First-principles data

Q: What does HSE06 hybrid DFT give for Bi2GeWO8 in P-1, #2?
A: The computed lowest direct bandgap is 3.53 eV and the computed SOC-corrected band gap is 3.32 eV.

Q: What does r2SCANh give for ordered AlSb0.25As0.75 in P-43m, #215?
A: The computed lowest direct bandgap is 1.53 eV, the density is 3.88 g/cm^3 and the energy above the convex hull of competing phases is 33 meV atom⁻¹.

Q: What does r2SCAN+rVV10 give for CsRbSn2I4Br2 in P21, #4?
A: The computed lowest direct bandgap is 1.09 eV.

Q: What does HSE06 hybrid DFT give for Al2Ge3O9 in P-1, #2?
A: The computed lowest direct bandgap is 4.92 eV.

Q: What does r2SCAN meta-GGA give for GaSi3C3N in Amm2, #38?
A: The computed lowest direct bandgap is 1.80 eV.

Task: estimate the HSE06 hybrid DFT result for Cd4AlCrO(BF4)4F11 in P1.
Answer: computed lowest direct bandgap 2.56 eV and computed SOC-corrected band gap 2.52 eV

Q: What does HSE06 hybrid DFT give for Pr2Si2S7 in P21/c, #14 (remark: 4f levels left out)?
A: The computed lowest direct bandgap is 3.33 eV and the computed SOC-corrected band gap is 3.32 eV.

Q: What does HSE06 hybrid DFT give for AgInTeS in I212121?
A: The computed lowest direct bandgap is 1.20 eV and the computed SOC-corrected band gap is 1.06 eV.

Q: What does HSE06 hybrid DFT give for MgAlSnN3 in Cc, #9?
A: The computed lowest direct bandgap is 3.13 eV and the density is 4.67 g/cm^3.

Q: What does HSE06 hybrid DFT give for BiMg2FeO6 in R3, #146?
A: The computed lowest direct bandgap is 2.78 eV, the density is 6.17 g/cm^3 and the energy above the convex hull of competing phases is 44 meV atom⁻¹.

Q: What does HSE06 hybrid DFT give for Cs2GeCl4 in C2/m?
A: The computed lowest direct bandgap is 4.71 eV and the computed SOC-corrected band gap is 4.57 eV.

Q: What does HSE06+D3 give for zinc-blende GeSi in F-43m?
A: The computed lowest direct bandgap is 2.86 eV and the density is 4.03 g/cm^3.

Task: estimate the HSE06 hybrid DFT result for KCuHfSe3 in Cmcm, #63.
Answer: computed lowest direct bandgap 1.18 eV, computed SOC-corrected band gap 1.12 eV, density 5.88 g/cm^3 and energy above the convex hull of competing phases 9 meV atom⁻¹
Experimentally, KCuHfSe3 (P21/m) has a band gap of 1.3 eV (powder, diffuse reflectance).

Task: estimate the HSE06 hybrid DFT result for KThAsSe in R3m, #160.
Answer: computed lowest direct bandgap 2.38 eV and computed SOC-corrected band gap 2.19 eV

Task: estimate the HSE06 hybrid DFT result for ordered In0.5Ga0.5As in P-4m2, #115.
Answer: computed lowest direct bandgap 0.74 eV
Measurements on In0.5Ga0.5As (alloy, F-43m) find a band gap of 0.72 eV (polycrystal, 300 K, direct, n = 5e16 to 2.5e18 cm-3, photoconductivity).

Q: What does HSE06 hybrid DFT give for LuAcS3 in Cmcm, #63?
A: The computed lowest direct bandgap is 2.24 eV and the computed SOC-corrected band gap is 1.69 eV.

Task: estimate the HSE06 hybrid DFT result for Mg2Mn3O8 in P4332.
Answer: computed lowest direct bandgap 3.69 eV, density 4.11 g/cm^3 and energy above the convex hull of competing phases 45 meV atom⁻¹

Task: estimate the HSE06 hybrid DFT result for ordered Cd0.8Zn0.2O in Cmc21, #36.
Answer: computed lowest direct bandgap 0.98 eV and computed SOC-corrected band gap 0.93 eV
In the lab, Cd0.8Zn0.2O (alloy, Fm-3m) shows an optical gap of 2.52 eV (film, Optical gap).

Q: What does HSE06 hybrid DFT give for Hg2BeF4 in P2/c, #13?
A: The computed lowest direct bandgap is 3.39 eV and the computed SOC-corrected band gap is 2.94 eV.

Q: What does HSE06 hybrid DFT give for CaSn2O3 in Pnma, #62?
A: The computed lowest direct bandgap is 2.18 eV.

Task: estimate the HSE06 hybrid DFT result for NaLi2TaSi4O12 in C2.
Answer: computed lowest direct bandgap 6.25 eV

Task: estimate the HSE06 hybrid DFT result for AgSiBO4 in R3c, #161.
Answer: computed lowest direct bandgap 2.74 eV, computed SOC-corrected band gap 2.65 eV, density 3.97 g/cm^3 and energy above the convex hull of competing phases 71 meV atom⁻¹

Task: estimate the HSE06 hybrid DFT result for KBiO2 in C2/c.
Answer: computed lowest direct bandgap 2.72 eV and computed SOC-corrected band gap 2.69 eV

Q: What does HSE06 hybrid DFT give for LiMg2Te2I in Cmc21, #36?
A: The computed lowest direct bandgap is 3.60 eV and the computed SOC-corrected band gap is 3.36 eV.